HSE06 predicts that corundum-type In2O3 [R-3c, No. 167] has a theoretical band gap of 2.74 eV. In the lab, it shows a band gap of 3.0 eV (corundum type, approximate).

HSE06 predicts that AlGe2Si2As [Pmn21, No. 31] has a theoretical band gap of 1.20 eV.

HSE06+D3 gives ordered Sr0.5Ca0.5In2SbAs [P21/m, No. 11] a theoretical band gap of 0.46 eV.

HSE06 predicts that SnBaTeO6 [P312, No. 149] has a theoretical band gap of 4.58 eV.

HSE06 gives CdZnGa3As3S2 [Cmc21] a theoretical band gap of 1.37 eV.

r2SCAN+rVV10 predicts that Hg3As4O8 [P21/c] has a theoretical band gap of 2.57 eV.

r2SCAN+U predicts that VCs2O3 [Cmcm, No. 63] has a theoretical band gap of 1.21 eV.

r2SCAN+U predicts that CuSmO3 [Pnma, No. 62] (remark: 4f levels left out) has a theoretical band gap of 0.45 eV.

r2SCAN gives Ge31Si [P3m1, No. 156] a theoretical band gap of 0.35 eV.

HSE06 predicts that PdSi4O9N2 [P-1] has a theoretical band gap of 3.67 eV.

r2SCAN+D4 predicts that hexagonal HgO has a theoretical band gap of 1.67 eV. When HgO (Pnma) is measured, the band gap is 2.19 eV (photoconductivity).

HSE06 predicts that HfOSe [P213, No. 198] has a theoretical band gap of 3.38 eV.

r2SCAN+rVV10 gives SnS [P213, No. 198] a theoretical band gap of 1.07 eV. Measurements on SnS (alpha-SnS, orthorhombic Pnma) find a band gap of 1.05 eV.

HSE06 gives AlSi8As [Pmn21, No. 31] a theoretical band gap of 1.21 eV.

HSE06 gives Al6Ba3Ge2O16 [P1, No. 1] a theoretical band gap of 5.45 eV.

r2SCAN+U predicts that Mn2FeO3 [P2] has a theoretical band gap of 1.77 eV.